Computed values

formula  symmetry  system  theory  cell volume per atom [Å^3/atom]  measured
BiAlO3  P4mm  -  CAM-B3LYP  11.9  -
CuCoS2  P21/m  -  r2SCANh  16.1  -
Ag4S3O3  P1  -  DFT-r2SCAN  16.8  -
Sn2Ge5C  Cmm2  -0.8% biaxial strain in the (100) plane  DFT-HSE06  22.1  -
tetragonal HfO2  -  -  PET-MAD-S 1.6 (machine-learned potential)  11.1  HfO2 (P21/c): volume = 11.53 Å³/atom (diffraction)
ZnBiI  Cmcm  -  PET-OMat-S+D3(BJ) (machine-learned potential)  35.6  -
Nb2Mn3Ge  R-3m  -  MACE-MPA-0 (machine-learned potential)  13.7  -
Sn2Ge3SiN8  R3m  +0.75% uniaxial strain along [0001]  PET-OMat-S (machine-learned potential)  11.1  -
HfZrMn2Fe2P4  C222  -  r2SCAN+rVV10  12.7  -
InGaPAs  P3m1  -  DFT-PBEsol  24.0  -
Al4P3As  Amm2  -4.5% biaxial strain in the (010) plane  PET-OMat-S (machine-learned potential)  20.3  -
HfZrS3Te  P3m1  -0.75% biaxial strain in the (0001) plane  optB88-vdW  24.4  -
Be2HgZnTe4  Cm  -  SevenNet-l3i5 (machine-learned potential)  28.0  -
monoclinic Cu2SiS3  Cc  -  DFT-r2SCAN  17.4  -
LiLuS2  R-3m  -  DFT-PBEsol  18.7  -
ordered Mg0.125Zn0.875O  P3m1  +1.5% biaxial strain in the (0001) plane  rigid-ion Morse (force field)  11.8  -